DFT results

When L21 AlVFe$_2$ (temperature: 300, grain: 50) is calculated with HSE, the lattice thermal conductivity along c at 300 K by the Boltzmann equation in HSE06 is 104.89 W/(m K). In the lab, AlVFe2 (Fm-3m) shows a thermal conductivity of 26 W/(m K) (polycrystal, 300 K, less the electrons' part, laser flash and 3-omega).